First-principles data

tetragonal InGaP2 (#115) by r²SCAN+D3(BJ)-ATM -> computed max. energy gap near EF 1.469 eV, computed gap between the highest occupied and lowest unoccupied levels 1.469 eV [experimental value: InGaP2 (alloy, F-43m): band gap = 1.9 eV (295 K)]
tetragonal La2Pd2Sn (#127) by PBEsol (remark: without LO-TO splitting) -> highest-frequency Γ mode without LO–TO splitting 153 cm⁻¹
rhombohedral ScAgTe2 (#160) by LDA -> computed gap between the highest occupied and lowest unoccupied levels 0.192 eV, computed max. energy gap near EF 0.207 eV
tetragonal TiPtPd2 (#123) by MS-B86bl (remark: doubtful: the average over energy may be far from the value at the Fermi level itself, and can even change the other way) -> mean density of states in a window of roughly ±0.4 eV centred on EF 0.553 states/eV per atom
hexagonal Sc6MnAs2 (#189), neutral interstitial hydrogen (H(i)), 27-atom supercell by r²SCAN -> mean density of states in a window of roughly ±0.4 eV centred on EF 0.803 states/eV per atom
orthorhombic Sr2RuCo3Ge4 (#21), iron on the cobalt site (Fe(Co)) (site 2 of 3), 1/9 substitution by r²SCAN+rVV10 -> mean density of states in a window of roughly ±0.4 eV centred on EF 0.542 states/eV per atom
fergusonite gadolinium niobate(110) surface, 9.6 Å thick film by HSE06 -> largest atomic spin magnetic moment 6.939 μ_B
triclinic AgIrAu10 (#2) by PBEsol -> crystal density 18.80 g/cc, average distance from each atom to its closest neighbor 2.814 Å, length of lattice vector a 5.789 Å, lattice parameter b 6.332 Å, lattice parameter c 6.432 Å, average distance from Ir to its 12 nearest neighbors 2.844 Å
monoclinic MgCd4HgS6 (#8), neutral sulfur vacancy (V(S)) (site 2 of 6), 36-atom supercell, referenced to the pure elements by HSE06 -> defect formation enthalpy ΔHf 3.19 eV
rhombohedral KTlI2 (#166), cadmium on the thallium site (Cd(Tl)), 1/7 substitution by PBEsol -> net μ_spin per cell 1 μ_B, largest atomic spin magnetic moment 0.472 μ_B
Sr2Ag3Zn (Fmmm), Mg substituting for Zn, 1 in 6 by PBEsol -> energy of substitution 0.24 eV
tetragonal NiAuSn4 (#123), neutral tin-on-gold antisite defect (Sn(Au)), 24-atom supercell, referenced to the pure elements by HSE06 (remark: doubtful: it includes the strain energy of another functional's geometry) -> defect formation enthalpy ΔHf 1.38 eV
Pd3Ge4 (R-3m), Cd substituting for Pd (next to 7 Ge and 1 Pd), 1 in 12 by r²SCAN -> length of lattice vector a 3.973 Å, lattice parameter c 27.34 Å, ⟨dNN⟩ (dopant site, 8-fold coordination) 2.775 Å, ΔV_atom/V_atom 2.290 %
YAuO2 (P63/mmc), neutral Y vacancy, 32-atom cell, from the pure elements by SevenNet-0+D3(BJ) (machine-learned potential) -> defect formation enthalpy ΔHf 10.30 eV
TiCu2Al (Fm-3m), Re substituting for Ti, 1 in 8 by LDA -> mean density of states in a window of roughly ±0.4 eV centred on EF 0.565 states/eV per atom
Y2GaSnGe (Cm) by HSE06 -> volume 23.5 Å^3/atom